ZrS2, sheet, on the lattice of PtS2 by PBE => theoretical minimum vertical band gap 1.643 eV
Bi₂SnZn (#160) by PBE => average volume per atom 36.4 Å^3/atom
ordered PbZr₀.₅Ti₀.₅O₃ (#99) by PBEsol => static dielectric constant ε0 128.0; vs measured: PbZr0.5Ti0.5O3 (tetragonal perovskite, mainly c-axis oriented, slight rhombohedral content, P4mm): static permittivity = 250 (film, along c, 300 K, LCR meter)
PVTe₄ (#65), at 0.5 GPa by PBEsol => near-Fermi-level density of states (DOS, window half-width ≈ 0.2 eV) 0.860 states/eV per atom, spin polarization near the Fermi level 37.46 %, max. atomic spin moment ms 1.300 μ_B